First-principles data

Calculations on monoclinic IrNa4O6Ru (#5) (pressurized to 2 GPa) with DFT (PBE) yield a net magnetization of 0.25 μB/atom.

With PBE+U, we obtain for hexagonal As7Eu2Mn9Ru3 (#174) a net magnetization of 0.17 μB/atom.

Calculations on cubic Ba2O6RuZr (#225) with SCAN yield a net magnetization of 0.00 μB/atom.

With hybrid DFT (HSE06), we obtain for cubic Cl6Cs2HoK (#225) a net magnetization of 0.40 μB/atom.

With DFT (PBE), we obtain for cubic CaHfO6RuSr (#216) a net magnetization of 0.20 μB/atom.

Calculations on monoclinic Ni6O8Sn (#9) with DFT (r2SCAN) yield a net magnetization of 0.00 μB/atom.

Calculations on alpha-chromia (applied [11-20]–[1-100] shear of +3.6%) with DFT-LDA yield a net magnetization of 0.00 μB/atom.

With DFT (r2SCAN), we obtain for orthorhombic AgFO15V6 (#38) a net magnetization of 0.00 μB/atom.

With DFT-LDA, we obtain for orthorhombic chromium sulfide bromide (CrSBr) (#59) (+0.8% [001] uniaxial strain) a net magnetization of 1.00 μB/atom. As measured, unstrained CrSBr (orthorhombic layered van der Waals, Pmmn) has a saturation moment per atom of 0.9167 μB (single crystal, in a saturating field, magnetization).

Calculations on rhombohedral Co4Rh (#166) (+0.5% [0001] uniaxial strain) with DFT (PBEsol) yield a net magnetization of 1.43 μB/atom.

With DFT (PBEsol), we obtain for rhombohedral CoLi2Mn3O8 (#160) (biaxial ε∥ = +1%, (0001) plane) a net magnetization of 0.43 μB/atom.

Calculations on ZnCr2O4 (Fd-3m) (+2.4% biaxial strain in the (001) plane) with LDA+U (remark: not the ground state) yield a net magnetization of 0.86 μB/atom.

Calculations on orthorhombic NbO4V (#65) with DFT (r2SCAN) yield a net magnetization of 0.32 μB/atom.

With hybrid DFT (HSE06), we obtain for cubic Mn2O7Ta2 (#227) (ferromagnetic) a net magnetization of 0.91 μB/atom.

Calculations on CdI2-type manganese(II) iodide with rev-vdW-DF2 (remark: not the ground state) yield a net magnetization of 1.67 μB/atom.

Calculations on orthorhombic CuMnNaO2 (#62) with PBE+U yield a net magnetization of 0.00 μB/atom.

With DFT (PBE), we obtain for hexagonal dinickel germanide (Ni2Ge) (#194) (fixed Pd2Ge cell) a net magnetization of 0.03 μB/atom.

With DFT-LDA, we obtain for monoclinic As4CoMn (#10) (biaxial ε∥ = +1%, (001) plane) a net magnetization of 0.13 μB/atom.

Calculations on FeCo7 (P4/mmm) (-1.5% uniaxial strain along [100]) with DFT (PBEsol) yield a net magnetization of 1.73 μB/atom.

Calculations on alpha-CsCrCl3 (P63/mmc) (spins ferromagnetic) with DFT (PBEsol) yield a net magnetization of 0.80 μB/atom.

Calculations on hexagonal AlO2Se2V (#187) (fixed GaVO2Se2 cell) with PBE+D3(BJ) (remark: doubtful) yield a net magnetization of 0.08 μB/atom.

Calculations on rhombohedral CaO8Rh3Sr (#160) with DFT (r2SCAN) yield a net magnetization of 0.07 μB/atom.

Calculations on tetragonal Ba2O6RuTi (#123) (biaxial ε∥ = -1%, (001) plane) with TPSS (remark: doubtful) yield a net magnetization of 0.11 μB/atom.

With DFT (r2SCAN), we obtain for orthorhombic Mn3NiO8Si2 (#74) a net magnetization of 0.21 μB/atom.

With DFT (PBE), we obtain for orthorhombic Co5Ir (#38) (biaxial ε∥ = +1%, (100) plane) a net magnetization of 1.39 μB/atom.

Calculations on tetragonal FKMn4O5 (#115) with PBE+U yield a net magnetization of 0.00 μB/atom.

Calculations on trigonal Ge2S5SbV (#156) with DFT (r2SCAN) yield a net magnetization of 0.22 μB/atom.

Calculations on tetragonal CrO6Pb2Ti (#123) with DFT (PBE) yield a net magnetization of 0.20 μB/atom.

With DFT (PBE), we obtain for hexagonal FeNi9 (#187) a net magnetization of 0.81 μB/atom. Measurements on Fe0.1Ni0.9 (alloy, Fm-3m) find a saturation moment per atom of 0.81 μB (magnetisation).

With DFT (PBEsol), we obtain for Sr2FeNiO6 (Fm-3m) a net magnetization of 0.43 μB/atom. As measured, SrFe0.5Ni0.5O3 (alloy, Pm-3m) has a saturation moment per atom of 0.36 μB (5 K, SQUID magnetometry).

With PBE+rVV10L, we obtain for VPt2Se6 (C2/m) (-4.5% biaxial strain in the (001) plane) a net magnetization of 0.14 μB/atom.

With DFT (r2SCAN), we obtain for tetragonal gadolinium oxytelluride (Gd2O2Te) (#139) a net magnetization of 2.80 μB/atom.